{"formula": "TmCuAs2", "sg": "I4/mmm", "xc": "DFT-r2SCAN", "mean atomic volume [Å^3/atom]": 18.1, "observed": "TmCuAs2 (P4/nmm): volume 18.15 Å³/atom (295 K, diffraction)"}
{"formula": "H3CO–Si(O)(O)–Si–CCH dimers at −1% strain", "xc": "DFT-PBE", "combined strain and steric hindrance energy [eV per dimer]": 0.79, "ionization potential [eV]": 3.72}
{"formula": "NaSr8N4I5", "sg": "P-3m1", "xc": "DFT-r2SCAN", "magnetic moment per atom [Bohr magnetons per atom]": 0.00}
{"formula": "B-substituted siliceous ferrierite containing 0 Ge and charge-balanced by Cu", "xc": "r2SCAN-D4", "Eb(N2) [kJ mol⁻¹]": 82.2, "Eb(CO2) [kJ mol⁻¹]": 46.9, "ρ_calc [g/cm^3]": 1.99, "maximum diameter of a sphere that can diffuse through [Å]": 3.3}
{"formula": "LiCuO2", "sg": "I4_1/amd", "xc": "DFT-r2SCAN", "magnetic moment per atom [Bohr magnetons per atom]": 0.00}
{"formula": "1.4 µm of Ga4AsP3, doped to 1e15 cm⁻³", "xc": "DFT-PBEsol", "energy of formation from the binary constituents [meV per atom]": 6.5}
{"formula": "alpha-NaOH", "sg": "Cmcm", "xc": "DFT-r2SCAN", "crystal density [g/cm^3]": 2.11, "ΔE vs. competing phases [meV per atom]": 9, "cohesive energy (E_coh) [eV/atom]": 3.52, "observed": "density 2.03 g/cm³, cohesive energy 999.75 kJ/mol (298 K)"}
{"formula": "MgMo2S7(001) slab", "sg": "P-42_1m", "xc": "r2SCAN+rVV10", "valence band maximum below the vacuum level [eV]": 6.79}
{"formula": "Si: the Si(001) surface with 1 F added and 3 Si removed, structure fe40b7", "xc": "PBEsol", "total energy change from the initial state [eV]": 0.08}
{"formula": "Pt Σ5(310) with Y", "xc": "DFT-PBE", "γGB [J m⁻²]": -0.454, "segregation energy E_seg [eV per solute]": -2.11, "embrittlement energy [eV per solute]": -1.39, "ΔE_seg of the most weakly bound solute [eV]": -2.11}
{"formula": "CaRu3B2", "sg": "P6/mmm", "xc": "DFT-PBEsol", "formation enthalpy [eV/atom]": -0.25}
{"formula": "Li2PtSn", "sg": "F-43m", "xc": "DFT-PBE", "mean atomic volume [Å^3/atom]": 16.1}
{"formula": "ZnSbO2Br", "sg": "P4mm", "case": "orbitals: Br O Sb Zn", "xc": "r2SCAN+D4", "ratio of Br s PDOS to total DOS at EF (freestanding layer) [%]": 0.0, "Br p-orbital character of the states at EF in the freestanding monolayer [%]": 83, "ratio of O s PDOS to total DOS at EF (freestanding layer) [%]": 2, "O p-orbital character of the states at EF in the freestanding monolayer [%]": 1, "ratio of Sb s PDOS to total DOS at EF (freestanding layer) [%]": 2, "Sb p-orbital character of the states at EF in the freestanding monolayer [%]": 10}
{"formula": "PbSbO2Br", "sg": "I4mm", "xc": "DFT-HSE06", "computed min. direct gap [eV]": 3.00, "observed": "PbSbO2Br (alloy, I4/mmm): band gap 2.67 eV (UV/Vis diffuse reflectance)"}
{"formula": "LaAgTiO4(001) slab", "sg": "P4/nmm", "xc": "DFT-r2SCAN", "surface energy per unit area [J m⁻²]": 0.52}
{"formula": "ZrS2Br2", "sg": "P-1", "xc": "HSE06+D3", "magnetic moment per atom [Bohr magnetons per atom]": 0.00}